Calculated properties

Q: What does r²SCAN, from the optical spectrum give for ordered PtIn0.5Ga0.5 (space group Pmmn, No. 59)?
A: The plasma energy of the free electrons is 6.30 eV.

Task: estimate the PBE0 result for B2 cadmium monoxide.
Answer: volume 12.0 Å³/atom
Experimentally, CdO (Fm-3m) has a volume of 12.94 Å³/atom (diffraction).

Q: What does r²SCAN give for CsGdZnO3 (space group Cmcm, No. 63)?
A: The density is 6.01 g/cm³, the energy above competing phases is 22 meV/atom and the cohesive energy is 4.85 eV/atom.

Q: What does r²SCAN give for MgZn2S3 (space group Cmc2_1, No. 36)?
A: The density is 3.37 g/cm³, the energy above competing phases is 17 meV/atom and the cohesive energy is 3.45 eV/atom.

Q: What does r²SCAN+U give for Co3P6O20 (space group C222_1, No. 20)?
A: The density is 2.78 g/cm³ and the energy above competing phases is 88 meV/atom.

Q: What does r²SCAN give for the (010) surface of ZnInAsSe (space group Pmn21)?
A: The ionization energy is 5.20 eV.

Q: What does r²SCAN give for W3Al8(10-1) (space group C2/m, No. 12)?
A: The work function is 3.91 eV.

Q: What does HSE06 give for AgClF (space group C2/c)?
A: The calculated band gap is 1.62 eV.

Task: estimate the r²SCAN result for CuInTeS (space group I2_12_12_1, No. 24).
Answer: bulk modulus 59 GPa

Q: What does r²SCAN give for LaFe2Al10 (space group Cmcm, No. 63)?
A: The largest atomic moment is 1.30 μB, the magnetisation is 0.00 T, the size of the spin polarisation at Fermi level is 0.00 % and the lead of parallel spins over the best other order is -15 meV per magnetic atom.

Q: What does r²SCAN+rVV10 give for Ni7SbAs2 (space group I4/mmm, No. 139)?
A: The shear modulus is 36 GPa and the Young's modulus is 101 GPa.

Task: estimate the r²SCAN result for the (130) surface of ScHf3 (space group Cmcm).
Answer: surface energy 1.85 J/m2

Q: What does optB86b-vdW give for hexagonal vanadium disilicide?
A: The net magnetic moment is 0.00 μB/atom.

Task: estimate the HSE06 result for Na2ZnSi3O8 (space group P2_1, No. 4).
Answer: volume 12.9 Å³/atom
Experiment gives Na2ZnSi3O8 (P21) a volume of 12.78 Å³/atom (diffraction).

Q: What does r²SCAN give for TaVB4(20-23) (space group P6/mmm, No. 191)?
A: The surface energy is 2.35 J/m2.

Q: What does r²SCANh give for PbGa2O5 (space group Cmcm, No. 63)?
A: The net magnetic moment is 0.00 μB/atom.

Q: What does Boltzmann equation in PET-OMat, on a structure that the potential relaxed and DFT didn't give for Mo3Se3Br (space group R-3, No. 148) (temperature: 300) (remark: without scattering by electrons or spins; metallic, and in good metals electrons carry most of the heat; the lattice part leaves out scattering by electrons, so may be too high)?
A: The lattice thermal conductivity along b at 300 K by the Boltzmann equation in a learned potential is 3.60 W/(m K) and the lattice thermal conductivity along c at 300 K by the Boltzmann equation in a learned potential is 4.00 W/(m K).

Task: estimate the r²SCAN result for Ho2Co15Ni2 (space group R-3m).
Answer: density 9.33 g/cm³, energy above competing phases 23 meV/atom and states at Fermi level 0.85 per eV per atom

Q: What does HSE06 give for β-Sr2SiO4 (space group P21/c) (temperature: 300)?
A: The lattice thermal conductivity along c at 300 K by the Boltzmann equation in HSE06 is 1.48 W/(m K).

Q: What does r²SCAN give for InAsO3 (space group R3m, No. 160)?
A: The net magnetic moment is 0.00 μB/atom.

Q: What does G0W0 from r²SCAN give for Mg3Ni4Al2 (space group P-3m1)?
A: The lifetime of electrons at 2 eV by G0W0 is 6.7 fs, the inelastic mean free path of electrons at 2 eV by G0W0 is 5.1 nm, the inelastic mean free path of electrons at 5 eV by G0W0 is 1.78 nm, the lifetime of holes at 2 eV by G0W0 is 3.6 fs and the inelastic mean free path of holes at 2 eV by G0W0 is 0.3 nm.

Task: estimate the r²SCAN result for MgZnS2 (space group P-4m2).
Answer: net magnetic moment 0.00 μB/atom

Q: What does Boltzmann equation in the hybrid HSE06, with O's mass set to 50.9 give for VO (space group Pmmn) (temperature: 300, mass of: O, mass: 50.9)?
A: The mean width of the phonons, as a share of their frequency, at 300 K by the Boltzmann equation in HSE06, with one element's mass changed is 0.39 %, the share of the lattice thermal conductivity that is tunnelling between modes at 300 K by the Boltzmann equation in HSE06, with one element's mass changed is 0.29 %, the share of the heat-carrying phonons' scattering that is by four-phonon collisions at 300 K by the Boltzmann equation in HSE06, with one element's mass changed is 14.7 % and the free path beyond which half of the heat is carried at 300 K by the Boltzmann equation in HSE06, with one element's mass changed is 36.1 nm.

Task: estimate the r²SCAN result for Tc4FeAl5(110) (space group Pmmm, No. 47).
Answer: work function 4.44 eV